Computed values

| compound | symmetry | case | theory | remark | result | measured |
|---|---|---|---|---|---|---|
| tetragonal Zr₇Mo | P4/mmm | - | HSE06 | - | mean atomic volume 22.3 Å^3/atom | - |
| GaAlPSb | P2/m | - | LDA | doubtful: it includes the strain energy of another functional's geometry | ΔH_f -0.03 eV per atom | - |
| ZrCo3 | Pm-3m | - | PBEsol | - | incompressibility 194 GPa | - |
| orthorhombic chromium ditelluride (CrTe₂) | Pnnm | -0.5% biaxial strain in the (001) plane | PBEsol | not the ground state | mean atomic volume 23.0 Å^3/atom | - |
| C12H16Cl2CuN4O8 | P-1 | - | r2SCAN+D3(BJ) | - | magnetization M 0.02 μ_B/atom | - |
| hexagonal barium nickelate (BaNiO₃) | P6₃mc | +2.25% biaxial strain in the (0001) plane | PBEsol | - | mean atomic volume 13.6 Å^3/atom | unstrained BaNiO3 (P63mc): volume = 13.20 Å³/atom (diffraction) |
| trigonal Ba₃As₂S₈ | P-3m1 | -0.75% biaxial strain in the (0001) plane | HSE06 | - | E_onset (α = 10 μm⁻¹) 3.970 eV; R at 589 nm 16.58 %; n(589 nm) 2.374; extinction coefficient k at 589 nm 0.000; n(193 nm) 2.911; extinction coefficient k at 193 nm 1.274 | - |
| tetragonal TiFe₃Al₂ | P4/mmm | - | EAM (force field) | - | elastic stiffness c44 65.11 GPa; Poisson's ratio (Voigt–Reuss–Hill average) 0.320; speed of sound (longitudinal, polycrystalline) 4.976 km/s; S-wave velocity of the polycrystalline material 2.562 km/s; Debye temperature from elastic constants 356.6 K | - |
| Cu3Pb3Se5Te | P3m1 | on the lattice of Sn3Pb3Se5Te | MS0 | - | density of states within about 0.4 eV of the Fermi energy 0.561 states/eV per atom | - |
| monoclinic MgHgZn₂TeSe₃ | Cm | Cm order with 50% unlike pairs | HSE12s | doubtful: it includes the strain energy of another functional's geometry | energy measured from that of the Cm ordering with an unlike-pair fraction of 67% -4.236 meV per atom | - |
| tetragonal Ga₃BP₄ | I-42m | I-42m order | GFN1-xTB (tight binding) | - | mean atomic volume 19.6 Å^3/atom | - |
| tetragonal Pd₉NiAg₂ | P4/mmm | -3% biaxial strain in the (001) plane, other dimensions held | TM | - | calculated bandgap energy 0.00 eV | - |
| Lu2Bi4O9 | C2/m | - | MACE-MPA-0 (machine-learned potential) | - | mean atomic volume 15.9 Å^3/atom | - |
| Pt2TaS6 | C2/m | - | r2SCAN+rVV10 | - | theoretical density 7.026 g/cm^3; average nearest-neighbor distance 2.401 Å; unit cell dimension b 3.506 Å; avg. NN distance at the Pt site (6 neighbors) 2.400 Å | - |
| CuSiO3 | R3c | - | MACE-MPA-0 (machine-learned potential) | - | ΔH_f -1.71 eV per atom | - |
| orthorhombic Ta₂Ni₃PdAu₂ | I2₁2₁2₁ | - | r2SCAN | - | mean atomic volume 14.3 Å^3/atom | - |